First-principles data

LDA run on tetragonal Sn3CdO4 in P4mm, tetragonal finished: calculated lowest direct bandgap = 1.300 eV
PBE run on rhombohedral MgZn4S5 in R3m, rhombohedral, -1.5% biaxial strain in the (0001) plane finished: lattice parameter a = 3.824 Å, unit-cell edge length c = 48.11 Å, volumetric mass density = 3.647 g cm⁻³, ⟨d_NN⟩ = 2.355 Å, smallest first-neighbour distance of sulfur = 2.349 Å, maximum first-shell bond length around sulfur = 2.469 Å
HSE06@PBE run on rhombohedral Zr3Ge3N8 in R-3m, rhombohedral finished: calculated energy band gap = 2.36 eV
LDA run on tetragonal Na2TaNbO6 in P4/mmm, tetragonal, +1.2% uniaxial strain along [110] finished: elastic strain energy = 1.296 meV per atom, σ (uniaxial, tension positive) = 2.886 GPa
HSE06@PBE run on tetragonal MgCl2 in P4_2/mnm, tetragonal, +2% biaxial strain in the (001) plane, other dimensions held finished: calculated lowest direct bandgap = 5.805 eV; vs experimental value: unstrained MgCl2 (R-3m): band gap = 9.2 eV
PBE run on rhombohedral AgFeHf2O6 in R3, rhombohedral (remark: doubtful) finished: conduction-band effective mass = 3.60 m₀
PBEsol run on Pb3Ge5S3Se5, ultrathin sheet, on the lattice of Sn3Ge5S3Se5 (remark: doubtful) finished: E_vac − E_VBM = 4.96 eV
LDA run on half-Heusler TiNiSn in F-43m finished: bulk modulus = 158 GPa; vs experimental value: bulk modulus = 124.9 GPa
PBEsol run on VSnSe4, ultrathin sheet, +1% uniaxial strain in its plane, at right angles to a shortest lattice vector finished: lattice parameter a = 3.471 Å, length of lattice vector b = 6.631 Å, ⟨d_NN⟩ = 2.527 Å, height difference Δz between the highest and lowest atoms = 3.104 Å, smallest first-neighbour distance of selenium = 2.478 Å, maximum first-shell bond length around selenium = 2.731 Å
r2SCAN run on rhombohedral Ta2Nb3N5 in R-3m, rhombohedral finished: cell volume per atom = 10.9 Å³/atom
PBEsol run on rhombohedral InAlAsSb in R3m, rhombohedral, -1.2% biaxial strain in the (0001) plane finished: calculated energy band gap = 0.00 eV
LDA run on tetragonal CoNiAl2 in P4/mmm, tetragonal finished: cell volume per atom = 11.2 Å³/atom
PBE run on cubic Ba2SnTiO6 in Fm-3m, cubic, +2% biaxial strain in the (001) plane finished: elastic strain energy = 8.929 meV per atom, average of the two in-plane principal stresses (tension taken as positive) = 5.233 GPa
SevenNet-l3i5 (machine-learned potential) run on LiHTa2O6 in R3 (remark: without LO-TO splitting) finished: top zone-centre optical mode = 1198 cm^-1
PBE+D3 run on Zn2STe in P-4m2 finished: c33 = 80.42 GPa, c44 = 35.84 GPa, ν_H = 0.306, polycrystalline longitudinal sound velocity = 4.348 km s⁻¹, transverse acoustic velocity v_T in polycrystalline form = 2.301 km s⁻¹, θ_D from elastic constants = 266.4 K
r2SCAN run on orthorhombic Li3BiO4 in Pmn2_1, orthorhombic finished: conduction-band effective mass = 0.58 m₀
PBEsol run on hexagonal LiGa2 in P6/mmm, hexagonal (remark: doubtful) finished: cell volume per atom = 16.9 Å³/atom
PBE run on cubic TiPtSi in F-43m, cubic, -1.6% biaxial strain in the (001) plane finished: low-frequency dielectric constant = 23.2
MACE-MPA-0+D3(BJ) (machine-learned potential) run on InAuP2O6 in C2 finished: cell volume per atom = 14.6 Å³/atom
PBE run on rhombohedral InGa2AlO6 in R3, rhombohedral, R3 order with 23% unlike pairs finished: calculated energy band gap = 2.34 eV
r2SCAN run on orthorhombic WRe3O12 in Pmm2, orthorhombic, +1.6% uniaxial strain along [100] (remark: doubtful) finished: electronic density of states near the Fermi level (within about 0.4 eV) = 0.312 states/eV per atom
LDA run on trigonal Ga3PAsSb in P3m1, trigonal finished: cell volume per atom = 23.2 Å³/atom
PBE run on orthorhombic CuGeO2 in Cmc2_1, orthorhombic, -2% biaxial strain in the (001) plane finished: electronic density of states near the Fermi level (within about 0.2 eV) = 0.326 states/eV per atom, elastic strain energy = 7.447 meV per atom, average of the two in-plane principal stresses (tension taken as positive) = -4.783 GPa
LDA run on Al4P2AsSb in Pmm2 finished: calculated energy band gap = 0.46 eV
PBE run on CsKBr2 in P-3m1 (remark: without LO-TO splitting) finished: top zone-centre optical mode = 116 cm^-1
PBEsol run on trigonal YSc2N3 in P-3m1, trigonal finished: E_f = -1.98 eV atom⁻¹
r2SCAN run on monoclinic Zr3Si3N8 in C2, monoclinic (remark: doubtful) finished: m_h* (harmonic average over directions) = 1.545 m₀
PBE run on pyrite-type PtP2 in Pa-3, cubic finished: m_h* (harmonic average over directions) = 0.230 m₀, modulus of rigidity (Hill average) = 121.7 GPa, VRH Young's modulus = 296.6 GPa, c11 = 399.4 GPa, c12 = 64.05 GPa
PBEsol run on hexagonal MoP in P6_3/mmc, hexagonal, +1.5% biaxial strain in the (10-10) plane finished: unit-cell edge length c = 12.93 Å, volumetric mass density = 7.319 g cm⁻³, ⟨d_NN⟩ = 2.446 Å, smallest first-neighbour distance of molybdenum = 2.442 Å, maximum first-shell bond length around molybdenum = 2.470 Å, lattice strain perpendicular to the (10-10) planes = -1.234 %; vs experimental value: unstrained MoP (P-6m2): density = 7.271 g/cm³ (X-ray)
HSE06 run on cubic Pb2FeNbO6 in Fm-3m, cubic, spins ferromagnetic finished: calculated energy band gap = 0.00 eV; vs experimental value: PbFe0.5Nb0.5O3 (perovskite, Cm): band gap = 2.67 eV (ceramic)
SCAN run on monoclinic Ti2CN in C2/m, monoclinic, C2/m order finished: electronic density of states near the Fermi level (within about 0.4 eV) = 0.300 states/eV per atom
r2SCAN run on MnTe in P63/mmc, +3% biaxial strain in the (11-20) plane (remark: doubtful: the gap is so narrow that the bands may be crossed or inverted) finished: calculated energy band gap = 0.11 eV; vs experimental value: MnTe (P63/mmc): band gap = 1.3 eV (roughly, an indirect gap, at liquid-helium temperature, on a bulk sample)